{"compound": "Rh3In", "space_group": "Pm-3m", "method": "r2SCAN", "volume [Å³/atom]": 15.1}
{"compound": "Cd3In2GaP3Se3", "space_group": "Cm, No. 8", "method": "r2SCAN", "volume [Å³/atom]": 26.1}
{"compound": "two-layer pseudowollastonite (CaSiO3)", "space_group": "C2/c", "system": "+2% biaxial strain in the (001) plane", "method": "rigid-ion Morse (force field)", "volume [Å³/atom]": 13.7, "experiment": "unstrained CaSiO3 (C2/c): volume 13.27 Å³/atom (diffraction)"}
{"compound": "Al2O3", "space_group": "R3m", "method": "WC", "volume [Å³/atom]": 9.2, "experiment": "Al2O3 (R-3c): volume 8.47 Å³/atom (diffraction)"}
{"compound": "YZr2Ni", "space_group": "P4mm, No. 99", "method": "LDA", "volume [Å³/atom]": 20.1}
{"compound": "TiAl (titanium aluminide)", "space_group": "Cmcm, No. 63", "method": "HSE06", "volume [Å³/atom]": 16.2}
{"compound": "MgYPt2", "space_group": "Fm-3m, No. 225", "method": "SCAN", "volume [Å³/atom]": 18.2}
{"compound": "Ba6Cu2AuBi3", "space_group": "Immm, No. 71", "method": "r2SCAN", "volume [Å³/atom]": 36.3}
{"compound": "rock salt barium telluride", "system": "at 1 gigapascals", "method": "r2SCAN", "volume [Å³/atom]": 42.7, "experiment": "BaTe (Fm-3m) at ambient pressure: volume 42.62 Å³/atom (diffraction)"}
{"compound": "Ti4FeZn", "space_group": "P4/mmm, No. 123", "method": "AM05", "volume [Å³/atom]": 14.7}
{"compound": "SrCaAu2Al2", "space_group": "P-3m1, No. 164", "method": "r2SCAN+D3(BJ)-ATM+SOC", "volume [Å³/atom]": 23.1}
{"compound": "InB4N4P", "space_group": "R3m, No. 160", "method": "PBEsol", "volume [Å³/atom]": 8.6}
{"compound": "YLu5Al2O2", "space_group": "I4/mmm, No. 139", "method": "PBEsol", "volume [Å³/atom]": 19.0}
{"compound": "Sn3S2Se4", "space_group": "P-3m1", "system": "+4.5% biaxial strain in the (0001) plane", "method": "rVV10", "remark": "doubtful: it relaxed to a cell whose proportions differ from the given one's by over 8%", "volume [Å³/atom]": 26.5}
{"compound": "BaAgAu2Zn", "space_group": "I-4m2, No. 119", "method": "HSE12s+SOC", "volume [Å³/atom]": 24.1}
{"compound": "InBrCl2", "space_group": "P1, No. 1", "method": "r2SCAN+D3(BJ)", "volume [Å³/atom]": 28.3}